1. Fe₂TmTe₄(0001) (space group P3̄m1, no. 164): r2SCAN work function φ 5.18 eV
2. Mn$_{3}$AlB (310) (space group Pm$\bar{3}$m): r2SCAN work function φ 4.27 eV
3. Pd$_{3}$Sn$_{2}$Se$_{2}$ (01$\bar{1}$5) (space group R$\bar{3}$m): r2SCAN+rVV10 work function φ 4.76 eV
4. Mn$_{22}$RuB$_{6}$ (010) (space group Cm): r2SCAN work function φ 4.48 eV
5. hcp cobalt metal (10$\bar{1}$1): r2SCAN work function φ 4.76 eV; vs observed: Co (P63/mmc): work function = 5 eV (UPS)
6. V$_{4}$MnFe$_{3}$ (101) (space group P4/mmm): r2SCAN work function φ 3.57 eV
7. ZrWN$_{2}$ (101) (space group Pnma): r2SCAN work function φ 3.48 eV
8. LaCr$_{2}$Th$_{2}$N$_{6}$ (102) (space group I4/mmm): PBEsol work function φ 3.25 eV
9. CoSi (cobalt monosilicide) (space group P2$_{1}$/c), (012)-oriented surface, spin-paired calculation: r2SCAN work function φ 4.82 eV; vs observed: CoSi (P213): work function = 4.87 eV (polycrystal)
10. NbV$_{2}$Ga (211) (space group P4$_{2}$/mmc): r2SCAN work function φ 4.01 eV
11. ZrTiCr$_{2}$Ge$_{2}$ (101) (space group P2$_{1}$/m): r2SCAN work function φ 3.92 eV
12. Li$_{4}$Pm$_{2}$TlIn (110) (space group P4/mmm): r2SCAN+rVV10 work function φ 3.06 eV